{"formula": "InGaAl2O6", "sg": "R3", "case": "+1.6% uniaxial strain along [0001], other dimensions held", "xc": "PBE", "calculated band-gap energy [eV]": 2.83}
{"formula": "monoclinic C6Si5Sn", "sg": "Cm", "case": "-1.2% biaxial strain parallel to (001)", "xc": "optB86b-vdW", "calculated band-gap energy [eV]": 1.97}
{"formula": "post-perovskite CaO3Rh", "xc": "PBEsol", "calculated band-gap energy [eV]": 0.00}
{"formula": "monoclinic ordered InTe0.125Se0.125S0.75", "sg": "Cm", "case": "-1.5% biaxial strain parallel to (010)", "xc": "optB86b-vdW", "calculated band-gap energy [eV]": 1.16}
{"formula": "hexagonal ordered Na0.5Li0.5BaAs", "sg": "P-62m", "xc": "HSE06@PBE", "calculated band-gap energy [eV]": 1.40}
{"formula": "orthorhombic AlB2N2P", "sg": "Imm2", "case": "-1.2% biaxial strain parallel to (001)", "xc": "PBEsol", "calculated band-gap energy [eV]": 0.00}
{"formula": "orthorhombic GeO6Si2", "sg": "C222", "case": "uniaxial [010] strain of +3%", "xc": "HSE06@PBE", "calculated band-gap energy [eV]": 6.30}
{"formula": "tetragonal Fe2MnPd9", "sg": "P4/mmm", "case": "fixed MnFe2Ni9 cell", "xc": "PBE", "calculated band-gap energy [eV]": 0.00}
{"formula": "PbSSeSn", "case": "2D sheet", "xc": "LAK", "remark": "doubtful", "calculated band-gap energy [eV]": 1.57}
{"formula": "antifluorite potassium hexabromoplatinate", "xc": "GLLB-SC", "calculated band-gap energy [eV]": 2.20}
{"formula": "monoclinic As5GaSb4", "sg": "Cm", "xc": "optB88-vdW", "calculated band-gap energy [eV]": 0.77}
{"formula": "tetragonal ordered CuGa0.5Al0.5S2", "sg": "I-4", "xc": "WC", "calculated band-gap energy [eV]": 1.24}
{"formula": "Y3InC", "sg": "Pm-3m", "case": "+2.4% biaxial strain in the (110) plane, other dimensions held", "xc": "WC", "calculated band-gap energy [eV]": 0.00}
{"formula": "tetragonal CuTe2Y", "sg": "P-4m2", "measured": "CuTe2Y (low-temperature trigonal, P-3m1): band gap 0.6 eV (ceramic)", "xc": "LDA", "calculated band-gap energy [eV]": 0.00}
{"formula": "rhombohedral B7N4P3", "sg": "R3m", "case": "-0.75% biaxial strain parallel to (0001)", "xc": "r2SCAN", "calculated band-gap energy [eV]": 0.00}
{"formula": "LaYAl2O6", "sg": "R32", "case": "-2.4% biaxial strain in the (0001) plane", "xc": "r2SCAN", "calculated band-gap energy [eV]": 5.02}
{"formula": "monoclinic ordered Hf0.5Zr0.5O2", "sg": "P2_1", "xc": "optB88-vdW", "calculated band-gap energy [eV]": 3.69}
{"formula": "orthorhombic ordered ZnS0.5Se0.5", "sg": "Pmn2_1", "xc": "PBEsol", "calculated band-gap energy [eV]": 1.53}
{"formula": "orthorhombic ordered Ba0.5Sr0.5RuO3", "sg": "Amm2", "case": "uniaxial [100] strain of +3%", "xc": "PBE", "calculated band-gap energy [eV]": 0.00}
{"formula": "trigonal Al2MgO6Si", "sg": "P-3m1", "case": "+3% biaxial strain parallel to (0001)", "xc": "r2SCAN0", "calculated band-gap energy [eV]": 3.40}
{"formula": "monoclinic Al2LaO12Y5", "sg": "Cm", "xc": "r2SCAN", "calculated band-gap energy [eV]": 5.00}
{"formula": "hexagonal AsCl2CsSr2", "sg": "P-6m2", "xc": "HSE06", "calculated band-gap energy [eV]": 1.11}
{"formula": "rhombohedral GaO6Sc3", "sg": "R3", "case": "under an applied pressure of 20 GPa", "xc": "PBE0", "calculated band-gap energy [eV]": 6.90}
{"formula": "w-BN", "sg": "P63mc", "case": "+1% uniaxial strain along [0001]", "measured": "unstrained BN (phase not stated): band gap 6.0 eV (indirect)", "xc": "PW91", "calculated band-gap energy [eV]": 5.21}
{"formula": "rock-salt ZnO", "sg": "Fm-3m", "case": "-0.5% biaxial strain in the (001) plane", "measured": "unstrained ZnO (P63mc): band gap 3.35 eV (300 K)", "xc": "GW (G0W0@PBE)", "calculated band-gap energy [eV]": 2.14}
{"formula": "tetragonal ordered Zr0.5Ti0.5O2", "sg": "P-4m2", "measured": "Zr0.5Ti0.5O2 (alloy, Pbcn): band gap 3.65 eV (diffuse reflectance at room temperature)", "xc": "PBE", "calculated band-gap energy [eV]": 2.40}
{"formula": "monoclinic ordered Ga0.5Al1.5NP", "sg": "Pm", "xc": "LDA (VWN)", "calculated band-gap energy [eV]": 0.57}
{"formula": "GaAlB2N4", "sg": "Cm", "case": "+3% uniaxial strain along [001], other dimensions held", "xc": "PBE0@PBE", "calculated band-gap energy [eV]": 5.71}
{"formula": "monoclinic NbO5Ta", "sg": "Pm", "case": "uniaxial [001] strain of +2%", "xc": "HSE06@PBE", "calculated band-gap energy [eV]": 3.83}
{"formula": "orthorhombic CoNi3Si8", "sg": "Pmmm", "case": "(001) biaxial strain, ε∥ = +2%, ε⊥ = 0", "xc": "LDA", "calculated band-gap energy [eV]": 0.00}
{"formula": "tetragonal CoGa8Y2", "sg": "P4/mmm", "case": "+2.4% biaxial strain parallel to (110)", "xc": "r2SCAN+SOC", "calculated band-gap energy [eV]": 0.00}
{"formula": "tetragonal TaP (tantalum phosphide)", "sg": "I4_1md", "case": "+1.12% [100]/[001] shear strain", "measured": "unstrained TaP (I41md): band gap 0 eV (metallic, no gap)", "xc": "PBE", "calculated band-gap energy [eV]": 0.00}